## HfS8Se2Sn4 [C2/m], (001)-plane biaxial strain: -1.5%
HSE06+D3(BJ) results
computed E_gap: 1.09 eV

## Ta3NbW2Co2 [Pmm2], on the lattice of Ta3NbW2Ru2
MS-B86bl results
density of electronic states g(E) within roughly 0.2 eV on either side of the Fermi level: 0.727 states/eV per atom
spin polarization near EF: 45.46 %
largest atomic spin magnetic moment: 1.526 μ_B

## TlFeCl6 [R-3], spins up-up-down
HSE06 results
magnetic moment: 0.21 μB/atom

## EuOBr [P4/nmm], +2.4% uniaxial strain along [001]
HSE06+D3(BJ) results
largest atomic spin magnetic moment: 5.913 μ_B

## AlCo3Mo2 [P4/mmm]
HSE06 results
computed E_gap: 0.00 eV

## cubic perovskite AgF3Ni [Pm-3m]
PBEsol results
average volume per atom: 12.0 Å3/atom

## Cu4GeMg2S6Se2Si [Cm], under 5 GPa pressure
WC results
me*: 0.25 m0

## CaCuFeGe2 [I-4m2]
r2SCAN results
remark: not the ground state; doubtful
average volume per atom: 17.4 Å3/atom

## D03 triiron aluminide, (111)-plane biaxial strain: -1%
PET-OMat-S (machine-learned potential) results
average volume per atom: 11.5 Å3/atom

## Ag2Cu3Rh [Amm2]
PET-OMat-S (machine-learned potential) results
Hill shear modulus: 36.62 GPa
isotropic Young's modulus in the Voigt–Reuss–Hill (VRH) scheme: 100.7 GPa
Hill-averaged Poisson ratio: 0.375
longitudinal wave velocity of the polycrystalline aggregate: 4.299 km s⁻¹
shear sound speed (polycrystalline): 1.923 km s⁻¹
Debye temperature from elastic constants: 266.5 K

## Hg2LiO4Tl [I-42m]
LDA results
heat of formation: -0.89 eV atom⁻¹

## Fe5Ga2Ge [I4/mmm], on the lattice of Fe5Si2Ge
PBEsol results
magnetic moment: 0.43 μB/atom

## CsPbSb [P6_3mc]
TPSS results
computed E_gap: 0.48 eV

## Mo3Ta4W [C2/m]
PBEsol results
density of electronic states g(E) within roughly 0.4 eV on either side of the Fermi level: 0.744 states/eV per atom
energy relative to the Pmmm ordering: 0.234 meV per atom

## BMoTa [Cmcm]
r2SCAN results
average volume per atom: 12.8 Å3/atom

## NaCl-type scandium monoselenide, (111)-plane biaxial strain: -1.5%
SevenNet-0 (machine-learned potential) results
average volume per atom: 20.4 Å3/atom
measured: unstrained ScSe (Fm-3m): volume 20.09 Å³/atom (diffraction)